Simulation summary

At the DFT (PBEsol) level, MgZnSn<sub>2</sub>O<sub>6</sub> (Pm) (1 + 1 superlattice) shows an effective mass of electrons of 0.16 m_0. At the DFT (PBEsol) level, Ti<sub>2</sub>Ga (P6<sub>3</sub>/mmc) shows an E<sub>form</sub> of -0.4 eV/atom. Experiment gives Ti2Ga (P63/mmc) a formation enthalpy of -117 kJ/mol (powder, 298 K, direct synthesis calorimetry).